Computed values

formula	space group	functional	mean atomic volume [Å³ per atom]	measured
Li3TlTe3	Pm-3m, No. 221	MACE-MPA-0 (machine-learned potential)	31.9	-
rock salt ZrC	-	SevenNet-l3i5 (machine-learned potential)	13.2	volume = 12.98 Å³/atom (298 K, diffraction)
Fe2O3	R-3c, No. 167	DFT (PBEsol)	8.5	Fe2O3 (C2/c): volume = 10.07 Å³/atom (293 K, diffraction)
Si6GeCSn4	C2, No. 5	DFT (PBEsol)	22.4	-